Crystal  Space group  Case  Functional  Remark  Result  experiment
yttrium aluminum nitride YAl2N3  Cmc2_1  -  DFT-HSE06  -  computed band gap 3.38 eV  -
BaV2O5(OH)  Pm  -  r2SCAN+U  -  density 4.14 g/cm³; energy above competing phases 178 meV/atom  -
VPdZn6 intermetallic  P4/mmm  -  DFT-PBEsol  -  volume 13.8 Å³/atom  -
strontium lead selenide SrPb3Se4  Pm-3m  -  r2SCAN+rVV10  -  bulk modulus 53 GPa  -
bismuth magnesium telluride Bi2Mg8Te5  I-4m2  (103)-oriented surface  r2SCAN+rVV10  may be polar  surface energy 0.54 J/m2  -
calcium carbide Ca2C3  C2/m  -  the RPA on formation and cohesion (on r2SCAN's orbitals)  -  formation energy by the RPA -0.24 eV per atom; cohesive energy by the RPA 5.13 eV per atom  -
Sr2Sb2Te3  R-3m  (01-15) surface  r2SCAN+rVV10  -  work function 4.06 eV  -
gallium rhodium fluoride GaRhF6  R-3  -  DFT-r2SCAN  -  computed least direct gap 2.25 eV  -
thallium cadmium telluride Tl2Cd3Te4  Ibam  (001)-oriented surface  r2SCAN+rVV10  may be polar  surface energy 0.54 J/m2  -
Ba2Co3O6(O2)  I-42m  (001) surface  DFT-r2SCAN  -  surface energy 0.62 J/m2  -
zirconium niobium nitride Zr3Nb4N8  P2/m  -  DFT-HSE06  -  computed band gap 0.00 eV  -
tungsten osmium carbide W3OsC2  P-6m2  (10-11)-oriented surface  DFT-r2SCAN  -  surface energy 3.59 J/m2  -
Sc2SeS2  Fddd  -  diffusion Monte Carlo on cohesion (with LDA's fixed nodes)  -  cohesive energy by diffusion Monte Carlo 5.32 eV per atom  -
beryllium zinc phosphide Be3Zn3P4  Pmm2  -  DFT-PBEsol  -  bulk modulus 86 GPa  -
ScCr6IrTe12  P-31m  (2-1-11) surface  DFT-r2SCAN  -  surface energy 0.53 J/m2  -
manganese ruthenium selenide MnRu2Se5  R3m  -  r2SCAN+rVV10  the magnetic order is undecided  largest atomic moment 4.05 μB; magnetisation 0.00 T  -
hafnium tin boride Hf2SnB3  P-3m1  -  a learned potential, on a structure that the potential relaxed and DFT didn't  -  volume by a learned potential, on a structure that it relaxed and DFT didn't 12.90 Å³ per atom; formation energy by a learned potential, on a structure that it relaxed and DFT didn't -0.831 eV per atom; energy above rivals by a learned potential, on a structure that it relaxed and DFT didn't 74 meV per atom  -
LiBC  P6_3/mmc  -  DFT-r2SCAN  -  volume 7.6 Å³/atom  -
Ti3Mn3N  Fd-3m  (111) surface  DFT-r2SCAN  -  surface energy 2.03 J/m2  -
Fe3Co4Rh  P4/mbm  -  DFT-r2SCAN  -  energy of formation -0.14 eV/atom  -
Pd2TiTl intermetallic  Fm-3m  -  DFT-r2SCAN  -  shear modulus 18 GPa; Young's modulus 51 GPa  -
Ba5(BO3)3Br  C222_1  -  DD-RSH-CAM with spin-orbit coupling  -  computed band gap 7.37 eV  -
chromium cobalt phosphide Cr2Co4P3  Pnma  -  r2SCAN+DMFT at 600 K with a fixed double counting  -  magnetic ions' share of the states at the poorer edge of the gap by DMFT, taken as 0 if there is no gap or a wide band sets it 0.00 %  -
technetium manganese carbide TcMn2C  P6_3/mmc  -  DFT-r2SCAN  -  net moment 0.00 μB/atom  -
scandium gallium nitride Sc3GaN4  R-3m  -  DFT-r2SCAN  -  net moment 0.00 μB/atom  -
VOBr  Pmmn  -  DFT-HSE06  -  computed band gap 2.80 eV  -
Li11MgFe12Se12S12  C2  -  r2SCAN+rVV10  -  computed band gap 0.72 eV  -
NbSn2  P6222  no spin  DFT-r2SCAN  -  computed band gap 0.00 eV  NbSn2 (Fddd): band gap = 0 eV (a metal, no gap)
Ge2S3F2  R3c  -  r2SCAN+rVV10  -  net moment 0.00 μB/atom  -
MgSiN2  R-3m  -  DFT-PBEsol  -  shear modulus 196 GPa; Young's modulus 459 GPa  MgSiN2 (Pna21): shear modulus = 113 GPa (powder), Young's modulus = 281 GPa (powder)
antifluorite Be2C  -  (111)-oriented surface  DFT-r2SCAN  -  surface energy 1.52 J/m2  -
lutetium chromium molybdenum oxide LuCr2Mo5O12  R3  -  r2SCAN+U  -  volume 11.6 Å³/atom  -